First-principles data

NbHfN$_{2}$ (P$\bar{6}$m2, No. 187), under uniaxial strain of +2% in the [11$\bar{2}$0] direction
functional: SevenNet-0 (machine-learned potential)
energy relative to the unstrained cell: 2.810 meV/atom
uniaxial stress, positive in tension: 4.094 GPa

Sr2CaWO6 (Fm-3m)
functional: MACE-MPA-0 (machine-learned potential)
energy relative to the P21/c structure: 75.54 meV/atom

epsilon-SnCu$_{3}$ (Pmmn, No. 59), +1.5% equibiaxial strain in (001)
functional: DFT (LDA)
lattice constant a: 4.271 Å
lattice constant b: 5.467 Å
lattice constant c: 4.636 Å
density: 9.490 g/cm³
mean distance to the nearest neighbour: 2.570 Å
shortest distance from Cu to its first shell of neighbours: 2.536 Å
expt.: SnCu3 (Pmmn): a = 4.32, b = 5.49, c = 4.74 Å (diffraction, on the paper's own axes); unstrained SnCu3 (orthorhombic Cu3Ti type, Pmmn): density = 8.9 g/cm³

Ti$_{2}$PbCaO$_{6}$ (P4/mmm, No. 123), pressurized to 8 GPa
functional: PBEsol+U
volume: 11.5 Å³ per atom

Ba2ZrSnO6 (P4/mmm), at 8 GPa, started as Amm2
functional: rigid-ion Morse (force field)
volume: 13.8 Å³ per atom

Ta3W2C5 (R-3m), +1.8% shear strain between [1-100] and [11-20]
functional: DFT-PBEsol
mean distance to the nearest neighbour: 2.181 Å
shortest distance from C to its first shell of neighbours: 2.153 Å
longest distance from C to its first shell of neighbours: 2.231 Å

Mn$_{2}$BiTiO$_{6}$ (R3, No. 146)
functional: DFT-PBE
volume: 12.0 Å³ per atom

zincite (ZnO)
functional: mBJ
calculated band gap: 2.59 eV
expt.: band gap = 3.37 eV (wurtzite)